Calculated properties

Compound & Symmetry & System & Functional & Remark & Cell volume per atom [Å3/atom] & expt. \\
\hline
rock-salt PbSe & Fm-3m & - & LDA & - & 27.4 & volume = 28.45 Å³/atom (120 K, diffraction) \\
B2 CsCl & - & +0.5% biaxial strain in the (001) plane & PBE & - & 37.5 & unstrained CsCl (Pm-3m): volume = 35.04 Å³/atom (diffraction) \\
Cr$_3$Ge & Pm$\bar{3}$m & -1.5% biaxial strain in the (111) plane & PBEsol & - & 11.7 & - \\
Ti2Fe4SnC & P4/mmm & -1.2% biaxial strain in the (100) plane & LDA & - & 11.0 & - \\
Ti$_2$Pb$_2$P$_3$F$_3$ & Pmmm & -4.5% biaxial strain in the (001) plane & SevenNet-0 (machine-learned potential) & - & 16.6 & - \\
PbSi$_3$C$_2$Ge$_2$ & P3m1 & - & PBEsol & - & 16.1 & - \\
WTaC$_2$ & R$\bar{3}$m & - & PBE & - & 10.9 & - \\
CoFeB$_2$ & Amm2 & - & PBE & - & 7.9 & - \\
2H-SiC & P6$_3$mc & started as wurtzite & EDIP (force field) & - & 10.4 & volume = 10.34 Å³/atom (diffraction) \\
AlGa$_2$N$_3$ & Cm & - & PBE & - & 11.4 & - \\
Co$_2$Fe & P$\bar{3}$m1 & - & PBE & - & 11.2 & - \\
Ti$_3$YLa$_2$O$_9$ & P$\bar{3}$m1 & at 8 GPa & PBE & - & 11.7 & - \\
Sr$_3$AsSb & Pm$\bar{3}$m & at 0.5 GPa & PET-OMat-S (machine-learned potential) & - & 39.4 & - \\
B$_2$PN & P$\bar{4}$m2 & -1.6% biaxial strain in the (001) plane & PBE+D3 & - & 8.4 & - \\
MnLiF$_5$ & C2/c & - & PBE+U & - & 13.8 & - \\
WMo3Se5Te3 & P3m1 & - & rev-vdW-DF2 & - & 22.2 & - \\
ordered In$_{0.5}$Ga$_{0.5}$As & Cm & +0.8% uniaxial strain along [010] & LDA & - & 24.9 & - \\
CuSb$_2$GaSe$_5$ & P3m1 & - & rVV10 & - & 24.1 & - \\
CsNC & Amm2 & - & r2SCAN+D4 & - & 25.2 & - \\
Nb$_2$TaTiN$_4$ & P4/mmm & - & PBE & - & 10.6 & - \\
V$_3$Sr$_2$Ba$_2$O$_{10}$ & Fmm2 & - & PBE+U & - & 13.4 & - \\
Sn$_2$ReMoS$_8$ & P3m1 & +1.2% uniaxial strain along [11-20] & PBE+D3(BJ) & - & 19.7 & - \\
WHfN$_2$ & P$\bar{6}$m2 & +3% uniaxial strain along [1-100] & PBEsol & - & 10.9 & - \\
GaIn$_3$TeSe$_3$ & P3m1 & -1% uniaxial strain along [0001] & PBE+D3(BJ) & - & 29.4 & - \\
HfTe$_2$ & P$\bar{3}$m1 & - & optB88-vdW & - & 30.7 & - \\
Ga$_6$TeS$_2$Se$_3$ & P321 & - & PET-OMat-S+D3(BJ) (machine-learned potential) & - & 24.5 & - \\
Mo$_2$NbZr & P2/m & - & r²SCAN & - & 17.5 & - \\
AgAu$_2$Co & Pmm2 & +0.5% biaxial strain in the (001) plane & MACE-MPA-0 (machine-learned potential) & - & 16.6 & - \\
antifluorite K$_2$Te & - & at 4 GPa & PBEsol & - & 36.8 & K2Te (Fm-3m) at ambient pressure: volume = 46.50 Å³/atom (diffraction) \\
BiAgSeTe & R3m & - & CHGNet 0.3.0 (machine-learned potential) & - & 32.3 & - \\
Cu$_2$BaO$_2$ & I4$_1$/amd & - & rigid-ion Morse (force field) & doubtful: it relaxed to a cell whose proportions differ from the given one's by over 8% & 16.0 & volume = 16.48 Å³/atom (diffraction) \\
AlCu & Pm$\bar{3}$m & - & MACE-MPA-0 (machine-learned potential) & - & 13.2 & AlCu (C2/m): volume = 14.03 Å³/atom (diffraction) \\